formula	symmetry	system	method	result	observed
Ir2ZnGa	P4/mmm	(110) surface, 6.4 Å film	vdW-DF-C09	density of states within about 0.2 eV of the Fermi level 0.688 states/eV per atom	-
tetragonal Al2CuSc3	P4/mmm, No. 123	-	HSE06	density of states within about 0.2 eV of the Fermi level 0.463 states/eV per atom	-
Ti4FeZn	P4/mmm	(110) surface, 8.3 Å film	r2SCAN	density of states within about 0.2 eV of the Fermi level 0.811 states/eV per atom; spin polarisation near the Fermi level -0.29 %; largest spin moment on one atom 1.377 μB	-
Sr3Co2O4Cl2	I4/mmm	(101) surface, 3.8 Å film	r2SCAN	density of states within about 0.2 eV of the Fermi level 0.265 states/eV per atom; spin polarisation near the Fermi level -100 %; largest spin moment on one atom 2.418 μB	-
lanthanum monoantimonide	-	(110)-oriented film, about 15 Å thick, with Y for the outermost La	PBEsol	density of states within about 0.2 eV of the Fermi level 0.517 states/eV per atom	-
Fe2MnGe	-	(110)-oriented film, about 8 Å thick, with Co for the outermost Fe	AM05	density of states within about 0.2 eV of the Fermi level 0.978 states/eV per atom; spin polarisation near the Fermi level -27.00 %; largest spin moment on one atom 3.143 μB	-
Sc2Pt5Zn	Pbam	(100) surface, 5.6 Å film	HSEsol	density of states within about 0.2 eV of the Fermi level 0.331 states/eV per atom	-
orthorhombic Cd2OSe	Cmc21, No. 36	-	BEEF-vdW	density of states within about 0.2 eV of the Fermi level 0.067 states/eV per atom	-
orthorhombic In2Y3La	Pmc21, No. 26	(110) surface, 9.3 Å film	PBEsol	density of states within about 0.2 eV of the Fermi level 1.051 states/eV per atom	-
NbTi2Sb	-	(110)-oriented film, about 10 Å thick (on the ordered crystal's own axes), with Bi for the outermost Sb	r2SCAN	density of states within about 0.2 eV of the Fermi level 0.837 states/eV per atom	-
tetragonal OsCeSi3	I4mm, No. 107	(100) surface, 6.2 Å film	mBEEF	density of states within about 0.2 eV of the Fermi level 1.152 states/eV per atom	-
tetragonal ruthenium monoboride	I41md, No. 109	(110) surface, 7.0 Å film	HSE06	density of states within about 0.2 eV of the Fermi level 0.354 states/eV per atom	-
Ti3Mo3Al2	R32	(10-10) surface, 8.1 Å film	PBEsol	density of states within about 0.2 eV of the Fermi level 1.071 states/eV per atom	-
MnCo3	P-6m2	-	r2SCAN	density of states within about 0.2 eV of the Fermi level 0.866 states/eV per atom; mean Fermi velocity 2.694 10⁵ m/s; spin polarisation near the Fermi level -66.59 %; largest spin moment on one atom 3.511 μB	Co0.75Mn0.25 (alloy, Fm-3m): ordered moment 0.6 μB (for Co, average moment)
La2PdAl6	-	(10-10) film, about 10 Å thick (on the ordered crystal's own axes), with Ga for the outermost Al	MS0	density of states within about 0.2 eV of the Fermi level 0.408 states/eV per atom	-
tetragonal TiHf2Ge2	P4/mbm, No. 127	-	HSE06	density of states within about 0.2 eV of the Fermi level 0.529 states/eV per atom	-